Computed values

SCAN predicts that Mn₂O₅Sr₂ (P4/mmm) (P4/mmm before relaxation) (remark: not the ground state) has a DOS within ~0.2 eV of E_F of 0.113 states/eV per atom, a spin polarisation of the electronic states near the Fermi level of 44.90 % and a maximum local spin moment of 3.298 Bohr magnetons. Experiment gives Mn2O5Sr2 (Pbam) an ordered moment of 3.44 μB (for Mn, at 20 K, by neutron diffraction, on a powder).
DFT-PBEsol predicts that CoRh (R3̄m) has a DOS within ~0.2 eV of E_F of 1.490 states/eV per atom, a ⟨v_F⟩ of 3.601 10⁵ m/s, a spin polarisation of the electronic states near the Fermi level of -20.67 % and a maximum local spin moment of 1.808 Bohr magnetons.
DFT-PBE gives C₂CrMo (Pmm2) a DOS within ~0.2 eV of E_F of 0.278 states/eV per atom and a ⟨v_F⟩ of 4.018 10⁵ m/s.
DFT-PBE predicts that HfSiSm (I4/mmm) has a DOS within ~0.2 eV of E_F of 3.083 states/eV per atom, a spin polarisation of the electronic states near the Fermi level of 76.33 % and a maximum local spin moment of 5.691 Bohr magnetons.
DFT-PBEsol gives MgPbO3 (Pm-3m) (remark: doubtful) a DOS within ~0.2 eV of E_F of 0.066 states/eV per atom.
rev-vdW-DF2 predicts that CuGeSb₂Te₅ (P3m1) (ε = -1.5% along [11̄00], all other strain components zero) has a DOS within ~0.2 eV of E_F of 0.452 states/eV per atom, a strain energy of 1.307 meV per atom and a σ_uniaxial (tensile > 0) of -1.048 GPa.
DFT-PBE predicts that BiFeO3 (Pm-3m) has a DOS within ~0.2 eV of E_F of 0.520 states/eV per atom, a spin polarisation of the electronic states near the Fermi level of -61.17 % and a maximum local spin moment of 2.285 Bohr magnetons. As measured, BiFeO3 (rhombohedrally distorted perovskite, R3c) has an ordered moment of 4.11 μB (single crystal, for Fe).
DFT-PBE gives L12 Pt₃Sn (Pm3̄m) a DOS within ~0.2 eV of E_F of 0.291 states/eV per atom and a ⟨v_F⟩ of 3.128 10⁵ m/s.
DFT-PBE predicts that Hf3ZrN4 (R-3m) (+1% biaxial strain in the (10-10) plane) has a DOS within ~0.2 eV of E_F of 0.300 states/eV per atom, a strain energy of 3.446 meV per atom and an average in-plane stress (tensile positive) of 4.744 GPa.
DFT-PBE gives Ba₂MnO₆Ti (P4/mmm) (remark: not the ground state; doubtful) a DOS within ~0.2 eV of E_F of 0.179 states/eV per atom and a spin polarisation of the electronic states near the Fermi level of 77.12 %.
DFT-PBE gives a sheet of AgGaSSe a DOS within ~0.2 eV of E_F of 0.742 states/eV per atom and a mean 2D Young's modulus of 22.90 N/m.
DFT-r2SCAN predicts that BaNb₂O₆Sr (P4/mmm) has a DOS within ~0.2 eV of E_F of 0.241 states/eV per atom.
DFT-r2SCAN predicts that Ni3Ge2 (P-6m2) has a DOS within ~0.2 eV of E_F of 0.446 states/eV per atom.
DFT-PBE gives LaRu₃Si₂ (P6/mmm) (pressure: 4 GPa) a DOS within ~0.2 eV of E_F of 0.908 states/eV per atom.
DFT (LDA) gives CaRuO2Se (P4/mmm) a DOS within ~0.2 eV of E_F of 0.500 states/eV per atom.
DFT (LDA) gives CCr₂N (P4/mmm) (pressure: 8 GPa) a DOS within ~0.2 eV of E_F of 1.086 states/eV per atom, a ⟨v_F⟩ of 2.334 10⁵ m/s, a spin polarisation of the electronic states near the Fermi level of 34.34 % and a maximum local spin moment of 1.224 Bohr magnetons.
DFT-PBEsol gives Se₂Te₂Ti₅ (C2/m) (ε_biax = -1.2% in the (100) plane) a DOS within ~0.2 eV of E_F of 0.705 states/eV per atom, a strain energy of 2.281 meV per atom and an average in-plane stress (tensile positive) of -1.690 GPa.
DFT-PBE gives Ni₂Si₂Y (I4/mmm) (uniaxially strained by +2% along [001]) a DOS within ~0.2 eV of E_F of 0.675 states/eV per atom, a strain energy of 2.832 meV per atom and a σ_uniaxial (tensile > 0) of 2.910 GPa.
DFT-r2SCAN predicts that AlCW₂ (P6₃/mmc) (cell parameters taken from V₂AlC) has a DOS within ~0.2 eV of E_F of 0.468 states/eV per atom.
DFT-PBEsol predicts that BeCo₂Si (Fm3̄m) has a DOS within ~0.2 eV of E_F of 0.391 states/eV per atom, a ⟨v_F⟩ of 3.315 10⁵ m/s, an unscreened plasma energy averaged over polarisation directions of 4.523 eV and a directionally averaged resistivity–mean free path product of 14.00 10⁻¹⁶ Ω m².
DFT (LDA) gives LaMgSi (I4₁md) a DOS within ~0.2 eV of E_F of 0.832 states/eV per atom.
DFT-PBE gives monoclinic CoGe (ε_biax = -0.8% in the (001) plane) a DOS within ~0.2 eV of E_F of 0.538 states/eV per atom.
DFT-PBE gives B2 FeRh (Pm3̄m) a DOS within ~0.2 eV of E_F of 1.032 states/eV per atom, a ⟨v_F⟩ of 2.979 10⁵ m/s, a spin polarisation of the electronic states near the Fermi level of -80.44 %, a maximum local spin moment of 3.163 Bohr magnetons, an unscreened plasma energy averaged over polarisation directions of 5.743 eV and a directionally averaged resistivity–mean free path product of 7.669 10⁻¹⁶ Ω m². In experiments on it, the ordered moment is 3.2 μB (CsCl type, for Fe, antiferromagnetic phase, neutron diffraction).
TPSS predicts that Pt₅Ta₃W₂ (P4/mmm) has a DOS within ~0.2 eV of E_F of 0.697 states/eV per atom.